Calculated properties

crystal, symmetry, case, functional, remark, result, experimental value
Au2Ga2Sn, P-3m1, -, PET-OMat-S (machine-learned potential), -, elastic modulus C44 4.53 GPa; isotropic Poisson ratio (VRH) 0.453; longitudinal sound velocity vl (polycrystalline) 2.701 km s⁻¹; transverse sound velocity vt of the polycrystalline aggregate 0.796 km s⁻¹; θD^el 96.46 K, -
NiFe, C2/m, -, HSE06, doubtful: it relaxed to a cell whose proportions differ from the given one's by over 8%, net magnetic moment μ 2.07 μB per atom, "NiFe (alloy, Fm-3m): saturation moment per atom = 1.64 μB (magnetic induction)"
RuNiAl2, Fm-3m, -, r²SCAN, -, lattice constant a 5.846 angstrom; mass density 7.106 g/cm3; average distance from each atom to its closest neighbor 2.531 angstrom, -
CuPd2Sn, Fm-3m, -, PBEsol+D3(BJ)-ATM, -, lowest optical phonon frequency at Γ (imaginary shown as negative) 137.5 cm⁻¹, -
Cu2OSe, I-42d, -, r²SCAN, -, E_form -0.33 eV atom⁻¹, -
Co3CuAl2, P4mm, -, HSE06, doubtful: the cell isn't fully relaxed, net magnetic moment μ 0.87 μB per atom, -
MgZnO2, R3m, "+2% (0001) biaxial strain, out-of-plane dimension fixed", PBEsol, doubtful, hole conductivity effective mass (directional harmonic mean) 0.666 m0, -
Mo3Cu, Pm-3n, in the unit cell of Mo3Al, r²SCAN+rVV10, "doubtful: the average over energy may be far from the value at the Fermi level itself, and can even change the other way", density of states N(E) averaged over approximately EF ± 0.2 eV 0.758 states/eV per atom, -
Mg3HgO4, C2/m, -, r²SCAN, -, E_form -2.22 eV atom⁻¹, -
CaLaCuGa, F-43m, -, PBEsol, -, electrical resistivity at 300 K 40.7 μΩ-cm, -
K2CrO2, P-3m1, -, PBEsol, -, density of states N(E) averaged over approximately EF ± 0.2 eV 0.282 states/eV per atom; spin polarization ratio near the Fermi energy 40.40 %; maximum local spin moment 2.589 μB, -
Pt3Au2, R-3m, +4.5% shear deformation between [11-20] and [0001], BLYP, -, density of states N(E) averaged over approximately EF ± 0.2 eV 0.978 states/eV per atom, -
TiB, Pnma, -, r²SCAN, without LO-TO splitting, maximum zone-center phonon frequency (no LO-TO splitting) 774 cm⁻¹, -
LaCuN, P4_2/mmc, -, r²SCAN, -, density of states N(E) averaged over approximately EF ± 0.2 eV 0.638 states/eV per atom; orientationally averaged unscreened plasma frequency 4.284 eV; unscreened plasma energy in the basal plane 4.641 eV; c-axis Drude plasma frequency 3.461 eV; ⟨ρλ⟩ (orientational average) 12.45 10⁻¹⁶ Ω m²; (ρλ)_ab 10.78 10⁻¹⁶ Ω m², -
FeCuZn6, P4/mmm, -, PBEsol, not the ground state, transverse sound velocity vt of the polycrystalline aggregate 2.312 km s⁻¹; θD^el 330.3 K, -
PbGaAlO4, P4/nbm, -, r²SCAN, -, conduction-band effective mass 0.71 m0, -